Calculated properties

compound  symmetry  case  method  E_vac − E_F [eV]  experiment
δ′-NbN  P63/mmc  (10-10) surface, 7.7 Å film  DFT-r2SCAN  3.62  NbN (phase not stated): work function 3.92 eV
PtPdSi  I-4m2  (100) surface, 8.1 Å film  DFT-r2SCAN  5.04  -
Ca₂InN(001)  No. 63  5.0 Å thick layer  DFT-r2SCAN  2.94  -
CuTe  -  two-dimensional structure  DFT (LDA)  4.66  -
Mo₅Nb  -  (100) thin film, t_film ≈ 8 Å, surface ∥ parent {111}_cubic, outermost Mo → Ta  DFT-PBE  3.75  -
Pd  Fm-3m  (111) surface, 15.7 Å film  optB86b-vdW  5.47  work function 5.55 eV ((111) face)
B5N2P3  Imm2  (010) surface, 22.2 Å film  DFT (LDA)  5.39  -
ordered PdGe₀.₅Si₀.₅(100)  No. 31  3.5 Å thick layer  DFT-PBEsol  4.72  -
ordered Sc₀.₅In₀.₅N(010)  No. 12  8.1 Å thick layer  DFT (LDA)  4.57  -
ordered Ta₀.₅Nb₀.₅  -  (100) thin film, t_film ≈ 10 Å, surface ∥ parent {100}_cubic, outermost Nb → Ti  DFT-PBEsol  3.55  -
CuAl2-type CrSb₂(101)  -  8.5 Å thick layer  DFT-PBEsol  4.37  -
BCSc(11-20)  No. 194  4.4 Å thick layer  DFT (LDA)  3.62  -
HfWO4  Cmmm  (100) surface, 10.1 Å film  DFT (LDA)  5.12  -
ScSi₂V(100)  No. 31  5.4 Å thick layer  WC  3.64  -
Mo₂NbTi(010)  No. 44  4.4 Å thick layer  DFT-PBE  4.35  -
AuCd  -  (11-20) thin film, thickness ~8 Å, Tl replacing the outermost Cd atoms  DFT-PBE  4.02  -